{"compound": "Mg2SrSb2", "space_group": "P-3m1", "method": "r2SCAN meta-GGA", "K0 [GPa]": 41}
{"compound": "Ti5HfC5", "space_group": "C2/m", "method": "r2SCAN meta-GGA", "K0 [GPa]": 220}
{"compound": "NdFe2Al", "space_group": "Pmma", "method": "r2SCAN meta-GGA", "K0 [GPa]": 81}
{"compound": "CsCl-type CuY", "method": "r2SCAN meta-GGA", "K0 [GPa]": 75, "experiment": "bulk modulus 70.5 GPa (single crystal, from single-crystal elastic constants)"}